DFT results

* rutile MnO2: r2SCAN+rVV10 largest atomic moment 2.38 μB, magnetisation 0.00 T, lead of parallel spins over the best other order -61.4 meV per magnetic atom [measured: ordered moment = 2.34 μB (rutile, for Mn, neutron scattering)]
* CaPoO3 (Pna21), (201) surface: r2SCAN surface energy 0.84 J/m²
* ordered Hg0.75Zn0.25Te (P-43m, cubic): r2SCAN+rVV10 bulk modulus 45 GPa
* (01-18)-oriented Ta2WC3 surface (R-3m, rhombohedral): r2SCAN surface energy 3.00 J/m²